DFT results

AlGa5As5Sb in P3m1 was studied in MACE-MPA-0 (machine-learned potential), where its bulk elastic modulus equals 62 GPa.

B20 BeAu was studied in DFT (LDA), where its bulk elastic modulus equals 185 GPa.

Within optB88-vdW, trigonal tellurium is found to have a bulk elastic modulus of 45 GPa. When it is measured, the bulk modulus is 23.3 GPa (298 K).

Within Stillinger-Weber (force field), wurtzite cadmium(II) selenide in P63mc is found to have a bulk elastic modulus of 54 GPa. In experiments on it, the bulk modulus is 53 GPa (wurtzite).

Within DFT-PBE, TaTiC2 in P4/mmm is found to have a bulk elastic modulus of 291 GPa.

Sn2AlN in P63/mmc was studied in PET-OMAD-S (machine-learned potential), where its bulk elastic modulus equals 66 GPa.

Within Stillinger-Weber (force field), HgCd3Se2Te2 in P3m1 is found to have a bulk elastic modulus of 47 GPa.

TaTiO4 in Pnc2 was studied in PET-OMat-S (machine-learned potential), where its bulk elastic modulus equals 202 GPa.

HfTa2NbN4 in Cmmm was studied in PET-MAD-S 1.6 (machine-learned potential), where its bulk elastic modulus equals 260 GPa.

NbN in Fm-3m was studied in AM05, where its bulk elastic modulus equals 335 GPa. As measured, it has a bulk modulus of 348 GPa.

AlGaYN3 in Cm was studied in PET-OMAD-S (machine-learned potential), where its bulk elastic modulus equals 161 GPa.

ordered CsBr0.5I0.5 in P4/mmm was studied in PET-OMAD-S (machine-learned potential), where its bulk elastic modulus equals 11 GPa.

AlY2N3 in P-3m1 (10 GPa) was studied in DFT-r2SCAN, where its bulk elastic modulus equals 227 GPa.

CoRuMo2 in P4/mmm was studied in DFT-PBEsol, where its bulk elastic modulus equals 291 GPa.

Within DFT (LDA), TiCs2BrI5 in I4mm is found to have a bulk elastic modulus of 17 GPa.

Co3Ta3Ge2Si in P-6 was studied in SevenNet-l3i5 (machine-learned potential), where its bulk elastic modulus equals 187 GPa.

wurtzite aluminium antimonide in P63mc was studied in DFT-PBEsol, where its bulk elastic modulus equals 54 GPa. As measured, AlSb (F-43m) has a bulk modulus of 56 GPa.

Within rev-vdW-DF2, B2NP in P-6m2 is found to have a bulk elastic modulus of 91 GPa.

Within DFT-PBEsol, Ca6SnGeO2 in P4/mmm is found to have a bulk elastic modulus of 62 GPa.

InCu2Sb in P-6m2 was studied in SevenNet-0 (machine-learned potential), where its bulk elastic modulus equals 75 GPa.

Within DFT-PBEsol, cristobalite-type boron orthophosphate in I-4 is found to have a bulk elastic modulus of 56 GPa. Experimentally, it has a bulk modulus of 56 GPa (powder, high-pressure X-ray diffraction).

B2PAs in P-4m2 was studied in DFT-PBEsol, where its bulk elastic modulus equals 155 GPa.

NaMgBi in P4/nmm was studied in DFT-PBEsol, where its bulk elastic modulus equals 26 GPa.

SnZrBa2O6 in P4/mmm was studied in MACE-MPA-0 (machine-learned potential), where its bulk elastic modulus equals 141 GPa.